Computed values

Formula, Symmetry, System, experiment, Method, Remark, Result
cubic ScCo2, "Fd-3m, cubic", -, volume = 13.63 Å³/atom (diffraction), DFT-PBEsol, -, cell volume per atom 13.0 Å^3/atom
Li2HfBr6, P-31m, -, -, LDA+SOC, -, hole eff. mass (directional harmonic avg.) 0.812 m0
A15 V3Pd, "Pm-3n, cubic", -, "band gap = 0 eV (A15, a metal, no gap)", mBEEF, -, theoretical Eg 0.00 eV
trigonal In5GaN3As3, "P3m1, trigonal", at 10 GPa, -, DFT (r2SCAN), -, a 3.453 Å; c-axis length 18.25 Å; theoretical density 8.020 g cm⁻³; mean nearest-neighbour distance 2.446 Å; minimum first-shell coordination distance d_min of N 2.316 Å; largest N–ligand distance in the first coordination shell 2.380 Å
monoclinic C18H8N4O2, "P21/c, monoclinic", -, -, DSH, -, theoretical Eg 3.34 eV
monoclinic Mg3Cd2Zn3O8, "Cm, monoclinic", -, -, DFT (LDA), doubtful: it includes the strain energy of another functional's geometry, E_form -1.88 eV per atom
tetragonal SrMnAl6, "P4/mmm, tetragonal", -, -, hybrid DFT (HSE06), -, magnetic moment 0.44 μ_B/atom
hexagonal pentaniobium trisilicide, -, -, -, mBEEF, -, D(E) averaged from about 0.4 eV below to about 0.4 eV above EF 0.641 states/eV per atom
orthorhombic Pd2CoNi4, "Imm2, orthorhombic", in the Fe2CoNi4 lattice, -, DFT (r2SCAN), -, D(E) averaged from about 0.2 eV below to about 0.2 eV above EF 0.984 states/eV per atom; spin polarisation of the electronic states near the Fermi level -75.77 %; largest on-site spin moment 2.045 μB
orthorhombic BaPbAl4Se4Te4, "C222, orthorhombic", -, -, SCAN, -, conduction-band effective mass 0.92 m0
trigonal LaSnTe3, "P-31m, trigonal", -, -, rev-vdW-DF2, -, E_form -0.76 eV per atom
rhombohedral Li2BaCd2Ge2, "R-3m, rhombohedral", under uniaxial strain of -1% in the [1-100] direction, -, DFT-PBEsol, -, cell volume per atom 21.9 Å^3/atom
monoclinic MoFe3B4, "Cm, monoclinic", -, -, DFT (r2SCAN), -, cell volume per atom 8.9 Å^3/atom
tetragonal NaBaCdAs, "P4/nmm, tetragonal", -, -, DFT-PBEsol, -, theoretical density 5.019 g cm⁻³; mean nearest-neighbour distance 3.265 Å; a 5.390 Å; c-axis length 7.919 Å; mean distance d_avg of the 8 nearest atoms from the As site 3.198 Å
lithium niobate-type TiFeO3, -, -, "TiFeO3 (ilmenite, R-3): formation enthalpy = -1231.9 kJ/mol (298 K, internally consistent dataset, optimised value)", DFT-PBEsol, -, E_form -2.27 eV per atom
SrCu3, R-3m, -, -, DFT-PBEsol, -, E_form -0.04 eV per atom